Calculated properties

GGA-PBEsol predicts that Na2Mn2AsSb (P4mm) (+1.2% uniaxial strain along [110]) has a net spin moment of 0.00 Bohr magnetons per atom.
PBE+D3(BJ) gives In2SeS (R3m) (+1.5% biaxial strain in the (0001) plane) an atomic volume of 28.2 Å³/atom.
GGA-PBEsol predicts that MgZnNF (P-6m2) has a softest optical mode frequency at q = 0 (negative if unstable) of 135.6 cm^-1.
MACE-MPA-0 (machine-learned potential) predicts that simple cubic Sb has an atomic volume of 30.0 Å³/atom. Experimentally, it has a volume of 31.55 Å³/atom (diffraction).
r²SCAN gives a sheet of ZrTiS2Se2 (+2% uniaxial strain along a shortest lattice vector) (remark: doubtful) an electron affinity of 5.46 eV.
r²SCAN gives Ba1 Cd2 Sb2 (P$\bar{3}$m1, trigonal) (remark: without LO-TO splitting) a highest phonon wavenumber at q = 0 (without LO–TO splitting) of 134 cm^-1.
LDA gives La2ScFeO6 (P4/mmm) (at 6 GPa) (remark: doubtful) a maximum atom-resolved spin moment of 1.956 μ_B.
PET-OMat-S (machine-learned potential) predicts that Li3 Nb1 S4 (P$\bar{4}$3m, cubic) has a K$_{0}$ of 11 GPa.
GGA-PBE predicts that In2GaAlN4 (Cm) has an effective mass of electrons of 0.11 m₀.
MACE-MPA-0+D3(BJ) (machine-learned potential) gives In6 N8 Si1 Zn1 (Pm, monoclinic) a K$_{0}$ of 116 GPa.
PBEsol+SOC gives C1 Nb1 (Fm$\bar{3}$m, cubic) (at the lattice parameters of ZrC) a mean density of states in a window of roughly ±0.2 eV centred on E$_{F}$ of 0.447 states/eV per atom and a Fermi velocity averaged over the Fermi surface of 6.967 10⁵ m/s.
GGA-PBEsol predicts that ordered Sn$_{0.5}$Si$_{0.5}$O$_{2}$ (P2, monoclinic) (biaxial ε$_{∥}$ = -1%, (001) plane) has a distance from oxygen to the furthest atom in its first coordination sphere of 1.941 Å and a (001) out-of-plane strain of 0.532 %.
SevenNet-0 (machine-learned potential) predicts that O6 Pb2 Ru1 Zr1 (Pmm2, orthorhombic) (remark: without LO-TO splitting) has a highest phonon wavenumber at q = 0 (without LO–TO splitting) of 666 cm^-1.
GGA-PBEsol gives corundum-type Ti$_{2}$O$_{3}$ (under uniaxial strain of +1% in the [0001] direction) a lattice parameter a of 5.028 Å, a unit cell dimension c of 14.03 Å, a calculated density of 4.663 g/cm3, a ⟨d$_{NN}$⟩ of 2.002 Å, a minimum first-shell distance around O of 2.002 Å and a distance from oxygen to the furthest atom in its first coordination sphere of 2.059 Å. Experiment gives unstrained Ti2O3 (R-3c) a = 5.148, c = 13.636 Å (298 K) and a density of 4.486 g/cm³ (298 K).
GGA-PBE predicts that C1 N1 Nb4 S2 (P$\bar{3}$m1, trigonal) has a lattice parameter a of 3.322 Å, a unit cell dimension c of 11.49 Å, a calculated density of 6.981 g/cm3, a ⟨d$_{NN}$⟩ of 2.305 Å, a minimum first-shell distance around S of 2.625 Å and a distance from sulfur to the furthest atom in its first coordination sphere of 2.636 Å.
GGA-PBE predicts that Gd1 Hg1 Tl1 (P6$_{3}$/mmc, hexagonal) has a net spin moment of 2.47 Bohr magnetons per atom.
LDA gives 1T-HfS$_{2}$ (P$\bar{3}$m1, trigonal) (under uniaxial strain of +2% in the [1$\bar{1}$00] direction) an effective mass of electrons of 0.52 m₀.
PBE+U gives Al1 In2 O4 Sc1 (P$\bar{3}$m1, trigonal) an atomic volume of 13.5 Å³/atom.
GW (G₀W₀@PBE) gives ordered Mg$_{0.25}$Zn$_{0.75}$O (Cm, monoclinic) a computed lowest direct band-gap energy E$_{dir}$ of 2.716 eV. When Mg0.25Zn0.75O (alloy, P63mc) is measured, the band gap is 3.83 eV (film, optical absorption).
SevenNet-l3i5 (machine-learned potential) gives Zn6S3Se2Te (P4/mmm) an atomic volume of 19.0 Å³/atom.
r²SCAN gives Cu6 Pt1 (R$\bar{3}$m, rhombohedral) a lattice parameter a of 2.616 Å, a unit cell dimension c of 43.48 Å, a calculated density of 11.14 g/cm3, a ⟨d$_{NN}$⟩ of 2.528 Å, a minimum first-shell distance around Cu of 2.510 Å and a distance from copper to the furthest atom in its first coordination sphere of 2.679 Å.
r²SCAN predicts that ordered HgSe$_{0.5}$Te$_{0.5}$ (R3m, rhombohedral) has an atomic volume of 32.7 Å³/atom.
GGA-PBE gives Ag1 Cu2 Ga1 (F$\bar{4}$3m, cubic) a mean density of states in a window of roughly ±0.2 eV centred on E$_{F}$ of 0.278 states/eV per atom and a Fermi velocity averaged over the Fermi surface of 11.81 10⁵ m/s.
r²SCAN predicts that a sheet of Bi2 In1 S6 Sb1 has a directional harmonic mean hole mass ⟨1/m$_{h}$*⟩⁻¹ of 0.872 m₀.